- ZnSiN₂ (zinc silicon nitride) (#122), -0.5% biaxial strain parallel to (001): PET-OMAD-S (machine-learned potential) volume 10 Å³/atom
- VSb2 (I4/mcm), -3% biaxial strain in the (110) plane: hybrid DFT (HSE06) volume 19 Å³/atom; vs lab value: unstrained VSb2 (I4/mcm): volume = 20.18 Å³/atom (293 K, diffraction)
- Re₃S₄SeTe (#8): rVV10 volume 20 Å³/atom
- Zn2OS (I-42d): DFT (PBEsol) volume 15 Å³/atom
- AlBN2 (P-4m2), -0.75% biaxial strain in the (110) plane: DFT (r2SCAN) volume 8 Å³/atom
- InSiTe₃ (#148): HSE06+D3(BJ) volume 29 Å³/atom
- Ti3N2 (R-3c): DFT (r2SCAN) volume 11 Å³/atom
- CuTl₂PSe₂ (#119): r2SCAN+D3(BJ)-ATM volume 26 Å³/atom
- Pb₆SnTe₇ (#166): GFN1-xTB (tight binding) volume 29 Å³/atom
- Zr6CuAg (Pm-3): DFT (r2SCAN) volume 21 Å³/atom
- HfNbO4 (I-4m2), at 4 GPa: DFT (r2SCAN) volume 13 Å³/atom
- CaSe (R3m): DFT (PBEsol) volume 26 Å³/atom
- Rb₂NaInI₃Cl (#6): DFT (PBEsol) volume 40 Å³/atom
- Sn₃S₂Se₄ (#164), +4.5% biaxial strain parallel to (0001): rVV10 (remark: doubtful: it relaxed to a cell whose proportions differ from the given one's by over 8%) volume 26 Å³/atom
- D019 MoCo3 (P63/mmc): EAM (force field) volume 12 Å³/atom; vs lab value: volume = 11.69 Å³/atom (diffraction)
- CdTl₄Sb₄Se (#160): hybrid DFT (HSE06) volume 36 Å³/atom